At the PBEsol level, sinoite (Si2N2O) (ε_biax = +2.4% in the (010) plane, all other strains zero) shows a lowest optical phonon at the zone centre (negative if imaginary) of 171.6 cm⁻¹, a mean electronic relative permittivity of 3.402 and a long-wavelength refractive index (mean over directions) of 1.844. When unstrained Si2N2O (Cmc21) is measured, the refractive index is 1.855 (at 589 nm, middle principal value).
At the LAK level, ScInO3 (P3m1) shows a lowest optical phonon at the zone centre (negative if imaginary) of 112.8 cm⁻¹.
At the SevenNet-0 (machine-learned potential) level, low cristobalite (SiO2) (-1.5% axial strain along [001] at fixed cross-section) shows a lowest optical phonon at the zone centre (negative if imaginary) of 41.29 cm⁻¹.
According to MACE-MPA-0 (machine-learned potential), AgInFe4O8 (F-43m) (remark: not the ground state) has a lowest optical phonon at the zone centre (negative if imaginary) of 83.49 cm⁻¹.
According to PBEsol, AgKO2 (Cmcm) has a lowest optical phonon at the zone centre (negative if imaginary) of 83.31 cm⁻¹, a mean electronic relative permittivity of 4.027 and a long-wavelength refractive index (mean over directions) of 2.007.
According to PET-OMat-S (machine-learned potential), ordered Ge0.9Si0.1 (Imm2) has a lowest optical phonon at the zone centre (negative if imaginary) of 65.65 cm⁻¹.
According to PBE, ordered Sn0.5Ge0.5O2 (Cmmm) (+1.6% uniaxial deformation along [100]) has a lowest optical phonon at the zone centre (negative if imaginary) of 125.8 cm⁻¹.
According to PBE, a nanosheet of WTe2 (strained +1% along both in-plane axes) has a lowest optical phonon at the zone centre (negative if imaginary) of 119.7 cm⁻¹.